First-principles data

formula & space group & theory & remark & result & observed \\
\hline
B4C (boron carbide) & Cm & revPBE+D3 & in the model cell's axes, which needn't be the real crystal's & C11 506 GPa; C12 103 GPa; C13 91.4 GPa; C33 569 GPa; C44 203 GPa; C66 192 GPa & - \\
LuNi2B2C (lutetium nickel borocarbide) & I4/mmm & optB86b-vdW & - & a-axis lattice constant 3.453 Å; c lattice constant 10.525 Å & a = 3.472 Å (298 K) \\
AsSeI & P21/c & r2SCAN+D4 & - & cell volume per atom 30.9 Å^3/atom & volume 30.09 Å³/atom (diffraction) \\
Ruddlesden-Popper Sr2TiO4 & I4/mmm & DFT (PBE) & - & ε_inf 4.97 & electronic permittivity 4.5 (powder, infrared reflectivity fit) \\